According to r2SCAN, RhPtBi2 (space group P-3m1) has a volume of 22 Å³/atom.
According to r2SCAN, tetragonal CeHO (space group P4/nmm, #129) has a volume of 15 Å³/atom.
At the r2SCAN level, rhombohedral Ti2PSe (space group R3m, #160) shows a volume of 17 Å³/atom.
At the r2SCAN level, tetragonal Mg3Ag7Ga2 (space group I4/mmm, #139) shows a volume of 17 Å³/atom.
At the r2SCAN level, monoclinic Ca2LaNi4Ga2 (space group C2/m, #12) shows a volume of 19 Å³/atom.
According to r2SCAN+rVV10, rhombohedral Y3Se2 (space group R-3m, #166) has a volume of 26 Å³/atom.
According to r2SCAN+U, Li2MnCr(PO4)2 (space group P21/m) has a volume of 11 Å³/atom.
At the r2SCAN level, tetragonal Ca2Au4ZnAl3 (space group P-4m2, #115) shows a volume of 20 Å³/atom.
At the r2SCAN level, orthorhombic Ag5SiO4 (space group Pnnm, #58) shows a volume of 14 Å³/atom.
At the r2SCAN level, V2Pd3 (space group I4/mmm) shows a volume of 15 Å³/atom.
At the r2SCAN level, HfMn6Sn6 (space group P6/mmm) shows a volume of 19 Å³/atom.
At the r2SCAN level, monoclinic copper aluminate (CuAl2O4) (space group Cm, #8) shows a volume of 9 Å³/atom. Experiment gives CuAl2O4 (Fd-3m) a volume of 9.33 Å³/atom (diffraction).
According to r2SCAN+rVV10, orthorhombic Ba2CuZrS5 (space group Cmc21, #36) has a volume of 24 Å³/atom.
According to r2SCAN+U, monoclinic FeV(PO4)2 (space group P21/m, #11) has a volume of 12 Å³/atom.
At the r2SCAN level, orthorhombic Y2Ru3Ga4 (space group Fmmm, #69) shows a volume of 18 Å³/atom.
At the r2SCAN level, Ba2Sn7 (space group R-3m) shows a volume of 32 Å³/atom.